Calculated properties

YGa (Cmcm) by OFR2 -> density of states within about 0.2 eV of the Fermi level 0.792 states/eV per atom, mean Fermi velocity 2.969 10⁵ m/s
InCu2SiS4 (I-42m), at the lattice parameters of AuCu2SiS4 by r²SCAN+D3(BJ) -> density of states within about 0.2 eV of the Fermi level 0.234 states/eV per atom
Sc3As2 (R-3m) by DFT (LDA) -> density of states within about 0.2 eV of the Fermi level 0.885 states/eV per atom
Mo (Im-3m), ε_[001] = -3%, uniaxial by LAK -> density of states within about 0.2 eV of the Fermi level 0.553 states/eV per atom, mean Fermi velocity 8.188 10⁵ m/s, Drude plasma energy (mean over directions) 8.238 eV, Drude plasma energy (in the basal plane) 8.175 eV, Drude plasma energy (along c) 8.363 eV, resistivity times mean free path, ρλ (mean over directions) 6.698 10⁻¹⁶ Ω m² [experimental value: Mo (Im-3m): product of resistivity and mean free path = 7.7 10⁻¹⁶ Ω m² (film, 295 K, by Fuchs' model, Fuchs-Sondheimer fit of resistivity against thickness); unstrained Mo (Im-3m): plasma energy = 7.2 eV (295 K, Drude fit), plasma energy = 7.5 eV, plasma energy = 5.78 eV (from infrared Drude fit, optical)]
VCoGe (P63/mmc) by AM05 (remark: doubtful: the average over energy may be far from the value at the Fermi level itself, and can even change the other way) -> density of states within about 0.2 eV of the Fermi level 1.044 states/eV per atom
LaZr2Ir2 (I4/mmm) by mBEEF -> density of states within about 0.2 eV of the Fermi level 0.682 states/eV per atom
CoPt2Sn (P4/mmm) by DFT (LDA) (remark: not the ground state) -> density of states within about 0.2 eV of the Fermi level 0.864 states/eV per atom, mean Fermi velocity 1.948 10⁵ m/s, spin polarisation near the Fermi level -34.58 %, largest spin moment on one atom 0.728 μB
Ni5GeGa (P4/mmm) by hybrid DFT (HSE06) -> density of states within about 0.2 eV of the Fermi level 0.509 states/eV per atom